compound, symmetry, system, observed, theory, remark, result
MgSnP2, "R3m, No. 160", -, -, r²SCAN, -, cell volume per atom 25.0 Å^3/atom
CuAu-ordered GaInP2, "P-4m2, No. 115", -, -, PBE+D3(BJ), -, cell volume per atom 22.9 Å^3/atom
GeSi7, "Cm, No. 8", at p = 0.5 GPa, -, GFN1-xTB (tight binding), -, lowest zone-center optical phonon frequency (negative if imaginary) 80.84 cm-1
galena (PbS), Fm-3m, -, "volume = 26.06 Å³/atom (250 K, diffraction)", PET-OMAD-S (machine-learned potential), -, cell volume per atom 25.7 Å^3/atom
HfSi3O8, C2/m, +1.5% shear strain between [010] and [100], -, GGA-PBEsol, -, average nearest-neighbor distance 1.807 Å; smallest first-neighbour distance of oxygen 1.753 Å; largest O–ligand distance in the first coordination shell 1.908 Å
Ca3BiPO8, "R3m, No. 160", -, -, HSE06@PBE, -, calculated Eg 3.09 eV
MgSiPAs, R3m, +3% biaxial strain in the (0001) plane, -, GGA-PBEsol, -, unit cell dimension a 4.011 Å; c lattice constant 19.92 Å; density 2.841 g cm⁻³; average nearest-neighbor distance 2.371 Å; smallest first-neighbour distance of phosphorus 2.465 Å; largest P–ligand distance in the first coordination shell 2.585 Å
Dy6Ni2Ga, "Immm, No. 71", -, -, GGA-PBE, -, unit cell dimension a 9.227 Å; unit-cell parameter b 9.574 Å; c lattice constant 9.962 Å
CaGe2, "Cmmm, No. 65", -, -, PET-OMat-S (machine-learned potential), -, cell volume per atom 23.6 Å^3/atom
Mg3ZnO4, P4/mmm, -, -, GW (G0W0 from PBE), -, calculated lowest direct band-gap energy E_dir 5.678 eV
FeCoPtNi5, "P4/mmm, No. 123", -2.4% uniaxial deformation along [110], -, GGA-PBE, -, mean strain normal to the load axis 0.676 %
SnPtS4, "C2/m, No. 12", +1.5% equibiaxial strain in (001), -, GLLB-SC, -, harmonic average of the effective mass of holes over crystal directions 0.687 mₑ
SrHfNi2Sb2, "R3m, No. 160", -2% uniaxial deformation along [1-100], -, GGA-PBEsol, -, density of states N(E) averaged over approximately EF ± 0.2 eV 0.257 states/eV per atom; energy relative to the unstrained structure 3.475 meV/atom; applied uniaxial stress (σ > 0 for tension) -2.451 GPa
TaNbO5, "Pm, No. 6", -, -, GGA-PBEsol, doubtful: it includes the strain energy of another functional's geometry, formation energy -2.77 eV atom⁻¹
CdPtAs2, "R3m, No. 160", -, -, r²SCAN, -, density of states N(E) averaged over approximately EF ± 0.2 eV 0.498 states/eV per atom; average Fermi velocity 6.226 10⁵ m/s
FeCoNi2, "Pmm2, No. 25", +0.8% equibiaxial strain in (010), -, PET-OMat-S (machine-learned potential), -, cell volume per atom 11.1 Å^3/atom
LaCuOTe, "P4/nmm, No. 129", -, -, GGA-PBEsol, doubtful, static k value 22.0
Mo3WS5Se3, "P3m1, No. 156", "(0001) in-plane biaxial strain of +1.6%, no out-of-plane cell relaxation", -, vdW-DF-C09, -, calculated Eg 0.56 eV
Pb3CGe2, "I-4m2, No. 119", -, -, LDA, -, B0 55 GPa
Zr4Ti3N7, "C2/m, No. 12", -, -, MACE-MPA-0 (machine-learned potential), -, lowest zone-center optical phonon frequency (negative if imaginary) 77.33 cm-1
La3InC, Pm-3m, -, -, GGA-PBEsol, -, ν_VRH 0.243; polycrystalline longitudinal sound velocity 4.233 km s⁻¹; S-wave velocity of the polycrystalline material 2.465 km s⁻¹; Debye characteristic temperature from elastic data 268.3 K
Ta5NbN6, "R3, No. 146", -, -, GGA-PBE, -, density of states N(E) averaged over approximately EF ± 0.4 eV 0.258 states/eV per atom
Pd2Co3Si10, "R-3m, No. 166", -, -, GGA-PBEsol, -, formation energy -0.46 eV atom⁻¹
Ga3N2As, Imm2, +6.75% shear strain between [100] and [010], -, WC, -, density of states N(E) averaged over approximately EF ± 0.2 eV 0.051 states/eV per atom; energy relative to the unstrained structure 9.018 meV/atom; shear stress τ 2.895 GPa